Computed values

r2SCAN gives the (110) surface of tetragonal MgHfNi₂Bi₂ (I4̄2d, No. 122) (6.5 Å film) a surface energy γ of 1.24 J m-2.
r2SCAN+D3(BJ)-ATM+SOC predicts that a phosphorus-for-sulfur substitution (PS) (site 4 of 7) in rhombohedral CdZn₆S₇ (R3m, No. 160) (1 in 21) (remark: doubtful: it includes the strain energy of another functional's geometry) has a substitution energy of 2.77 eV.
r2SCAN+rVV10+SOC predicts that the (100) surface of orthorhombic Ca₂In₃ (Fdd2, No. 43) (5.4 Å film) (remark: doubtful: it includes the strain energy of another functional's geometry) has a surface energy γ of 0.83 J m-2.
MACE-MPA-0 (machine-learned potential) predicts that Fe3Co2PtNi6 (P3m1) has a ΔH_f of 0.02 eV per atom.
PBEsol gives a gold-for-palladium substitution (AuPd) (12-fold site) in tetragonal HfPd₅Al (P4/mmm, No. 123) (1 in 20) an electronic density of states near the Fermi level (within about 0.4 eV) of 0.166 states/eV per atom.
LDA predicts that a nanosheet of monoclinic Sb₆S₄Se₂Te₃ (Cm, No. 8) (1 layer) has a conduction-band effective mass of 0.12 m_0.
MACE-MPA-0 (machine-learned potential) predicts that hexagonal Y₆NiSi₂ (P6̄2m, No. 189) has an elastic stiffness constant C44 of 29.21 GPa, a Hill-averaged Poisson ratio of 0.334, an aggregate compressional wave velocity V_P of 4.307 km s⁻¹, a polycrystalline shear wave velocity of 2.150 km s⁻¹ and a Debye temperature (elastic) of 247.4 K.
PET-OMat-S+D3(BJ) (machine-learned potential) predicts that rhombohedral ordered In₀.₆Al₀.₄P₀.₆Sb₀.₄ (R3m, No. 160) has a ΔH_f of -0.14 eV per atom.
PBEsol gives a strontium-for-calcium substitution (SrCa) in rhombohedral CaPdCuZn (R3m, No. 160) (1 in 8) a substitution energy of 0.10 eV.
r2SCAN predicts that tetragonal HfAuAg (P4/nmm, No. 129) has a ΔH_f of -0.34 eV per atom.
HSE06 predicts that the (110) surface of SrGeF6 (Fm-3m) (5.9 Å film) has a mean nearest-neighbour (NN) spacing of 1.860 Å, a film thickness (nucleus to nucleus) of 5.611 Å and a minimum interatomic distance of 1.726 Å.
optB88-vdW predicts that the (101̄0) surface of hexagonal Sc₆PtSe₂ (P6̄2m, No. 189) (12.9 Å film) has a calculated VBM–CBM gap of 0.00 eV.
SevenNet-l3i5 (machine-learned potential) predicts that a neutral iridium vacancy defect (VIr) in hexagonal HfIrGe (P6₃mc, No. 186) (36-atom cell, from the pure elements) has a ΔE_f of 1.91 eV.
r2SCAN gives the (110) surface of cubic MgLaYAl (F4̄3m, No. 216) (10.6 Å film) an electronic density of states near the Fermi level (within about 0.2 eV) of 0.771 states/eV per atom.
HSE06 gives tetragonal SrRh₂SiAs (I4mm, No. 107) a calculated VBM–CBM gap of 0.00 eV.
HSE06 gives a gallium-for-bismuth substitution (GaBi) in orthorhombic BiTaO₄ (Pnc2, No. 30) (1 in 4) a calculated largest E_g near the Fermi energy of 4.368 eV and a calculated highest occupied to lowest unoccupied eigenvalue gap of 4.368 eV. Experiment gives undoped BiTaO4 (P-1) a band gap of 2.77 eV (powder, UV-visible diffuse reflectance).
PBEsol predicts that the (112̄0) surface of hexagonal BaPtZn (P6₃/mmc, No. 194) (6.6 Å film) has a vacuum work function of 3.03 eV.
optPBE-vdW predicts that the neutral magnesium self-interstitial (Mgᵢ) in trigonal Mg₃Y₃PdCuAl (P3, No. 143) (27-atom cell, from the pure elements) (remark: doubtful: it includes the strain energy of another functional's geometry) has a ΔE_f of 1.61 eV.
r2SCAN gives a nitrogen-for-carbon substitution (NC) (site 2 of 3) in monoclinic Zr₄Ta₂C₅ (C2/m, No. 12) (1 in 15) a substitution energy of -1.48 eV.
HSE06 predicts that a neutral antimony antisite on the strontium site (SbSr) in tetragonal Sr₂ScSbO₆ (I4/m, No. 87) (30-atom cell) has a calculated largest E_g near the Fermi energy of 2.409 eV, a calculated highest occupied to lowest unoccupied eigenvalue gap of 1.195 eV, a M_tot per cell of 1 Bohr magnetons and a largest local spin magnetic moment μ_spin of 0.235 Bohr magnetons.
OFR2 predicts that the (001) surface of orthorhombic AgZn₄ (Immm, No. 71) (13.6 Å film) has an electronic density of states near the Fermi level (within about 0.2 eV) of 0.308 states/eV per atom.
HSE06+D3(BJ) gives a germanium-for-titanium substitution (GeTi) in 1T-TiTe₂ (P3̄m1, No. 164) (1 in 9) an electronic density of states near the Fermi level (within about 0.4 eV) of 0.301 states/eV per atom.
HSE06 predicts that a magnesium-for-aluminum substitution (MgAl) in D0c Pt₃Al (12.5% Mg) has an electronic density of states near the Fermi level (within about 0.4 eV) of 0.426 states/eV per atom.
HSE06 predicts that the (110) surface of tetragonal Ca₃CuN₂O (P4/mmm, No. 123) (12.3 Å film) has a vacuum work function of 3.40 eV.